DFT results

According to GGA-PBEsol, spinel In$_{2}$ZnO$_{4}$ in Fd$\bar{3}$m, No. 227 has a theoretical density of 6.688 g/cm³, a nearest-neighbor distance averaged over all atoms of 2.068 Å, an a-axis lattice constant of 8.934 Å and a mean Zn-site bond distance (CN = 4) of 2.022 Å.

At the PBE+D3(BJ) level, tetragonal SnSi$_{4}$C$_{5}$ in I$\bar{4}$, No. 82 (remark: doubtful: it includes the strain energy of another functional's geometry) shows a heat of formation of -0.05 eV per atom.

At the rigid-ion Morse (force field) level, monoclinic ZrO2 in P21/c shows a mean atomic volume of 11.8 Å^3/atom. When it is measured, the volume is 11.70 Å³/atom (diffraction).

According to GGA-PBE, WP in F-43m (at 10 GPa) has a calculated VBM–CBM gap of 0.00 eV. Experiment gives WP (Pnma) at ambient pressure a band gap of 0 eV (a metal, no gap).